DFT results

We ran DFT-PBE on a two-dimensional crystal of Sb2TaNbS8 (in-plane ε_xx = ε_yy = -1%) and found that its energy relative to the unstrained structure is 2.305 meV per atom and its mean in-plane stress (σ_xx + σ_yy)/2 (negative in compression) is -0.948 N/m.
When AlAs ((111) plane strained biaxially by -1%) is calculated with DFT-PBE, the V/N is 23.2 Å³ per atom. In the lab, unstrained AlAs (F-43m) shows a volume of 22.67 Å³/atom (diffraction).
We ran GW (G₀W₀@LDA) on cubic CsPbBr3 (space group Pm-3m) and found that its computed bandgap is 2.63 eV.
We ran DFT-PBE on Sn2GeSiO8 (space group Cmm2) (+3% (010) biaxial strain, out-of-plane dimension fixed) (remark: without LO-TO splitting) and found that its highest Γ-point phonon frequency is 738 cm-1.
When SiGe (space group P6_3/mmc) is calculated with DFT-PBEsol (remark: doubtful), the near-Fermi-level density of states (DOS, window half-width ≈ 0.2 eV) is 0.345 states/eV per atom.
When BAlN2 (space group P-4m2) ((001) plane strained biaxially by -0.5%) is calculated with DFT-PBEsol, the V/N is 8.0 Å³ per atom.
We ran rigid-ion Morse (force field) on Sc2Ge2O7 (space group Fd-3m) (-0.8% biaxial strain in the (111) plane) and found that its energy relative to the unstrained structure is 1.161 meV per atom and its half-trace of the in-plane stress tensor (compression negative) is -2.328 GPa.
We ran GFN1-xTB (tight binding) on HfTi5N6 (space group C2/m) (-0.8% [100] uniaxial strain) and found that its V/N is 9.2 Å³ per atom.